Computed values

SevenNet-0 (machine-learned potential) gives AlInN<sub>3</sub>Y (Cm) a cell volume per atom of 14.8 Å^3/atom.
r2SCAN meta-GGA predicts that AlB<sub>2</sub>InP<sub>4</sub> (Amm2) has a cell volume per atom of 16.9 Å^3/atom.
DFT (PBEsol) gives Al<sub>4</sub>La<sub>3</sub>O<sub>12</sub>Y (Im-3m) a cell volume per atom of 10.5 Å^3/atom.
DFT (PBEsol) gives δ′-NbN (P63/mmc) a cell volume per atom of 10.4 Å^3/atom. Experiment gives NbN (P63/mmc) a volume of 10.55 Å³/atom (diffraction).
SevenNet-0+D3(BJ) (machine-learned potential) gives Li<sub>3</sub>PS<sub>2</sub>Se<sub>2</sub> (Fmm2) a cell volume per atom of 20.2 Å^3/atom.
DFT (PBEsol) gives KY2CuS4 (Cmcm) a cell volume per atom of 21.9 Å^3/atom. As measured, it has a volume of 22.50 Å³/atom (diffraction).
optB86b-vdW gives W2Te3Se (P3m1) a cell volume per atom of 24.2 Å^3/atom.
PET-OMAD-S (machine-learned potential) predicts that BAlNP (Pmc21) has a cell volume per atom of 11.5 Å^3/atom.
rev-vdW-DF2 gives SeTeW (P6<sub>3</sub>mc) a cell volume per atom of 22.9 Å^3/atom.
DFT (PBEsol) predicts that GePtZr (F-43m) has a cell volume per atom of 19.2 Å^3/atom. Experimentally, GePtZr (Pnma) has a volume of 16.91 Å³/atom (295 K, diffraction).
SevenNet-0 (machine-learned potential) gives Hf<sub>4</sub>Ni<sub>4</sub>PbSi<sub>3</sub> (P-43m) a cell volume per atom of 17.2 Å^3/atom.
MACE-MPA-0 (machine-learned potential) predicts that CuZnSTe (R3m) has a cell volume per atom of 23.1 Å^3/atom.